Calculated properties

1. MnPTe$_3$ (space group C2/m, #12): DFT-LDA average volume per atom 25.4 Å^3/atom
2. AgCuI2 (space group P3m1): DFT-LDA average volume per atom 29.1 Å^3/atom
3. HgZnSSe (space group Pmm2, #25), biaxial ε$_∥$ = +3%, (001) plane: MACE-MPA-0 (machine-learned potential) average volume per atom 25.8 Å^3/atom
4. Pb$_2$CGe (space group P6$_3$mc, #186), ε_[1-100] = +2.4%, uniaxial: MACE-MPA-0 (machine-learned potential) average volume per atom 25.2 Å^3/atom
5. SiSn (space group P-3m1): DFT (PBEsol) average volume per atom 27.2 Å^3/atom
6. defect chalcopyrite CdIn2Te4 (space group I-4): DFT (PBE) average volume per atom 37.3 Å^3/atom [experiment: volume = 34.10 Å³/atom (diffraction)]
7. Janus SnSSe (space group P3m1), +1.6% biaxial strain in the (0001) plane: PBE+D3 average volume per atom 24.9 Å^3/atom
8. Sn$_5$Eu$_2$Tm (space group Cmcm, #63): PBE+U average volume per atom 28.3 Å^3/atom
9. ZnAgZrC$_2$ (space group I-4m2, #119), under 1.5 GPa: DFT (r2SCAN) average volume per atom 18.6 Å^3/atom
10. Ta2WMoP4 (space group Pmm2): DFT (r2SCAN) average volume per atom 15.1 Å^3/atom
11. AlAgMn$_2$ (space group P4/mmm, #123), without spin polarization: DFT-LDA average volume per atom 12.5 Å^3/atom
12. AlB$_3$As$_4$ (space group Pmm2, #25), under 1.5 GPa: GFN1-xTB (tight binding) average volume per atom 17.0 Å^3/atom
13. CuSbTe$_2$ (space group R3m, #160), under 4 GPa: PET-MAD-S 1.6 (machine-learned potential) average volume per atom 24.4 Å^3/atom
14. wolframite-type TaScO$_4$: DFT (PBEsol) average volume per atom 11.6 Å^3/atom
15. Mo$_3$W$_4$ (space group Fmm2, #42), biaxial ε$_∥$ = -1.5%, (001) plane: EAM (force field) average volume per atom 15.5 Å^3/atom
16. NbTaCN (space group R3m, #160): DFT (PBEsol) average volume per atom 10.8 Å^3/atom
17. CuCdCl$_4$ (space group I-4, #82): DFT (PBEsol) average volume per atom 27.0 Å^3/atom
18. RuCo3NiSi10 (space group Cm), +2% uniaxial strain along [010]: PET-OMat-S (machine-learned potential) average volume per atom 13.5 Å^3/atom
19. Zn$_2$SrAs$_2$ (space group P-3m1, #164): DFT (PBE) average volume per atom 23.0 Å^3/atom
20. In$_2$CTe (space group R3m, #160), biaxial ε$_∥$ = +1%, (0001) plane: DFT (PBE) average volume per atom 26.1 Å^3/atom
21. SnGeO$_4$ (space group Cmmm, #65), biaxial ε$_∥$ = +0.75%, (001) plane: rigid-ion Morse (force field) average volume per atom 10.7 Å^3/atom
22. Bi$_2$Co$_2$LaO$_7$ (space group Cmc2$_1$, #36): PBE+U average volume per atom 13.8 Å^3/atom
23. Pb$_4$Au (space group Ccce, #68), initial structure: Aea2 (No. 41): DFT (PBEsol) average volume per atom 28.2 Å^3/atom
24. HfVMn (space group Imma): DFT (PBE) average volume per atom 15.2 Å^3/atom